First-principles data

orthorhombic RbAuO2 in Cmcm, orthorhombic | Slack's formula on r2SCAN's elastic constants | κ_lat at room temperature from Slack's equation 0.6 W m⁻¹ K⁻¹
tetragonal Na2RaSb2 in I4/mmm, tetragonal | Slack's formula on r2SCAN+rVV10's elastic constants | κ_lat at room temperature from Slack's equation 5.4 W m⁻¹ K⁻¹
tetragonal TlCuSe in P4/nmm, tetragonal | Slack's formula on r2SCAN's elastic constants | κ_lat at room temperature from Slack's equation 0.0 W m⁻¹ K⁻¹ [observed: thermal conductivity 0.7 W/(m K) (polycrystal, 295 K, laser flash with Dulong-Petit heat capacity)]
trigonal YAlWO6 in P312, trigonal | Slack's formula on r2SCAN's elastic constants | κ_lat at room temperature from Slack's equation 10.8 W m⁻¹ K⁻¹
NaAgBi2Te4 in P2/m | Slack's formula on r2SCAN+rVV10's elastic constants | κ_lat at room temperature from Slack's equation 1.7 W m⁻¹ K⁻¹
KGaTe2 in I4/mcm | Slack's formula on r2SCAN+rVV10's elastic constants | κ_lat at room temperature from Slack's equation 2.5 W m⁻¹ K⁻¹
tetragonal CuGaSiSe4 in I-4, tetragonal | Slack's formula on r2SCAN+rVV10's elastic constants | κ_lat at room temperature from Slack's equation 6.3 W m⁻¹ K⁻¹
hexagonal NaZnAs in P-6m2, hexagonal | Slack's formula on r2SCAN+rVV10's elastic constants | κ_lat at room temperature from Slack's equation 2.8 W m⁻¹ K⁻¹
tetragonal CuAl2PN4 in I-42m, tetragonal | Slack's formula on r2SCAN's elastic constants | κ_lat at room temperature from Slack's equation 29.7 W m⁻¹ K⁻¹
hexagonal Cs2KZn3As3 in P-62m, hexagonal | Slack's formula on r2SCAN+rVV10's elastic constants | κ_lat at room temperature from Slack's equation 3.5 W m⁻¹ K⁻¹
tetragonal neptunium pentafluoride in I4/m, tetragonal | Slack's formula on r2SCAN's elastic constants | κ_lat at room temperature from Slack's equation 0.8 W m⁻¹ K⁻¹
Tl2HgBr4 in Pbam | Slack's formula on PBEsol's elastic constants | κ_lat at room temperature from Slack's equation 0.2 W m⁻¹ K⁻¹
Ruddlesden-Popper Sr3Fe2O6 in I4/mmm, tetragonal | Slack's formula on r2SCAN+U's elastic constants | κ_lat at room temperature from Slack's equation 7.8 W m⁻¹ K⁻¹
hexagonal Rb2OsO4 in P-62m, hexagonal | Slack's formula on r2SCAN's elastic constants | κ_lat at room temperature from Slack's equation 2.4 W m⁻¹ K⁻¹
Ba2ZnSb2 in Ibam | Slack's formula on r2SCAN+rVV10's elastic constants | κ_lat at room temperature from Slack's equation 2.3 W m⁻¹ K⁻¹
Y3BiO4Br4 in P4mm | Slack's formula on r2SCAN's elastic constants | κ_lat at room temperature from Slack's equation 2.1 W m⁻¹ K⁻¹
Rb2TaAgPo4 in C2 | Slack's formula on r2SCAN+rVV10's elastic constants | κ_lat at room temperature from Slack's equation 0.2 W m⁻¹ K⁻¹
orthorhombic Cs2PdAs2 in Cmcm, orthorhombic | Slack's formula on r2SCAN+rVV10's elastic constants | κ_lat at room temperature from Slack's equation 0.7 W m⁻¹ K⁻¹
tetragonal K2CaSnTe4 in I-42m, tetragonal | Slack's formula on r2SCAN+rVV10's elastic constants | κ_lat at room temperature from Slack's equation 0.5 W m⁻¹ K⁻¹
tetragonal aluminum phosphate in I-4, tetragonal | Slack's formula on r2SCAN's elastic constants | κ_lat at room temperature from Slack's equation 14.3 W m⁻¹ K⁻¹
BaP3 in C2/m | Slack's formula on r2SCAN+rVV10's elastic constants | κ_lat at room temperature from Slack's equation 4.7 W m⁻¹ K⁻¹
rutile germanium dioxide in P4_2/mnm, tetragonal | Slack's formula on r2SCAN's elastic constants | κ_lat at room temperature from Slack's equation 44.2 W m⁻¹ K⁻¹ [observed: GeO2 (P42/mnm): thermal conductivity 52.9 W/(m K) (film, 1100 nm, along c, 300 K, time-domain thermoreflectance)]
MoBO4 in I41/amd | Slack's formula on r2SCAN's elastic constants | κ_lat at room temperature from Slack's equation 20.1 W m⁻¹ K⁻¹
cubic LiBeN in P2_13, cubic | Slack's formula on r2SCAN's elastic constants | κ_lat at room temperature from Slack's equation 32.2 W m⁻¹ K⁻¹